{"compound": "rutile VO2", "space_group": "P42/mnm", "system": "-2.25% uniaxial strain along [110]", "method": "DFT-PBEsol", "net spin moment [μ_B/atom]": 0.33}
{"compound": "potassium iron ruthenium oxide K2FeRuO6", "space_group": "R3m", "system": "-1.5% strain along [0001], no Poisson relaxation", "method": "DFT-r2SCAN", "net spin moment [μ_B/atom]": 0.18}
{"compound": "Mo2FeB2", "space_group": "P4/mbm", "method": "DFT-PBEsol", "net spin moment [μ_B/atom]": 0.35}
{"compound": "lanthanum iron germanide LaFe2Ge", "space_group": "P6_3/mmc", "method": "DFT-HSE06", "net spin moment [μ_B/atom]": 1.08}
{"compound": "sodium lithium manganese sulfide NaLiMnS2", "space_group": "Cm", "method": "DFT-r2SCAN", "net spin moment [μ_B/atom]": 0.00}
{"compound": "cadmium cobalt oxide CdCoO2", "space_group": "P4/nmm", "method": "DFT-PBEsol", "remark": "not the ground state", "net spin moment [μ_B/atom]": 0.76}
{"compound": "FeV2TeS5", "space_group": "Cm", "method": "DFT (LDA)", "net spin moment [μ_B/atom]": 0.21}
{"compound": "Ir4Co5Ni intermetallic", "space_group": "P4/mmm", "method": "DFT-PBEsol", "net spin moment [μ_B/atom]": 0.62}
{"compound": "D03 triiron silicide", "method": "DFT (LDA)", "net spin moment [μ_B/atom]": 1.02, "experiment": "saturation moment per atom 1.2 μB (saturation magnetization)"}
{"compound": "URuGa intermetallic", "space_group": "P-62m", "method": "mBEEF", "net spin moment [μ_B/atom]": 0.63}
{"compound": "triiron aluminide", "space_group": "Fm-3m", "system": "under uniaxial strain of -3.6% in the [111] direction", "method": "DFT-HSE06", "remark": "doubtful: the cells may be in different spin or electronic states, so their differences needn't come from the stated change", "net spin moment [μ_B/atom]": 2.05, "experiment": "unstrained Fe3Al (Fm-3m): saturation moment per atom 1.3 μB"}
{"compound": "MoCo3 intermetallic", "space_group": "P-6m2", "method": "rVV10", "net spin moment [μ_B/atom]": 0.99}
{"compound": "U3Si2C2", "space_group": "I4/mmm", "method": "DFT-PBEsol", "net spin moment [μ_B/atom]": 0.56}
{"compound": "VRuCoNi intermetallic", "space_group": "Pmmm", "method": "DFT (LDA)", "net spin moment [μ_B/atom]": 0.09}
{"compound": "hafnium chromium nitride HfCr2N", "space_group": "Immm", "method": "DFT-PBEsol", "remark": "doubtful", "net spin moment [μ_B/atom]": 0.10}
{"compound": "Fe4CoSn2 intermetallic", "space_group": "R-3m", "method": "LAK", "net spin moment [μ_B/atom]": 1.71}